Calculated properties

According to PBEsol, orthorhombic Cu2O3 (dicopper trioxide) (Fdd2, No. 43) has a formation energy from the elements of -0.5 eV atom⁻¹.
According to HSE06, SnTi2CGe2 (I-4m2) (on the lattice of SnSi2CGe2) has a DOS within ~0.2 eV of EF of 0.298 states/eV per atom.
According to optB86b-vdW, monoclinic In2Al5N4As3 (Cm, No. 8) (in the unit cell of In2Ga5N4As3) has a DOS within ~0.4 eV of EF of 0.094 states/eV per atom.
According to LDA, orthorhombic ordered Sn0.125Ge0.625Si0.25 (Cmm2, No. 35) has a V/N of 23 Å³ per atom.
At the PET-OMat-S (machine-learned potential) level, monoclinic HfMoSn2S8 (C2/m, No. 12) (P = 0.5 GPa) shows a V/N of 23 Å³ per atom.
According to PBEsol, tetragonal BaVNiP2 (I-4m2, No. 119) (under biaxial strain of -0.8% in the (110) plane) has a V/N of 18 Å³ per atom.
At the r2SCAN50+SOC level, SnPbCd2SeTe3 (Pm) shows a computed band gap of 2.8 eV.
At the SevenNet-0 (machine-learned potential) level, rhombohedral CaLu2SnO6 (R3, No. 146) shows a bulk elastic modulus of 136 GPa.
Experimentally, unstrained Si (4-layer polytype, P63/mmc) has a band gap of 1.2 eV (optical transmission). According to LDA, lonsdaleite elemental silicon (shear strain of +1.5% between the [1-100] and [0001] directions) has a computed band gap of 0.3 eV.
At the HSE06 level, cubic MgAuCuGa (F-43m, No. 216) shows a DOS within ~0.2 eV of EF of 0.176 states/eV per atom, an average Fermi velocity of 15.73 10⁵ m/s, a shear modulus (VRH average) of 23.55 GPa, an aggregate Young's modulus Y (VRH) of 65.31 GPa, a single-crystal elastic constant C11 of 104.7 GPa and a single-crystal elastic constant C12 of 91.47 GPa.
At the PBEsol level, trigonal MgCd2S3 (P3m1, No. 156) (+3.6% biaxial (0001) strain at constant perpendicular cell length) shows a mean nearest-neighbour distance of 2.535 Å, a shortest Cd–neighbor distance in the first coordination shell of 2.566 Å and a longest Cd–X distance (X = first-shell neighbor) of 2.580 Å.
At the HSE12s level, tetragonal Y2ZnAl (P4/mmm, No. 123) shows a V/N of 23 Å³ per atom.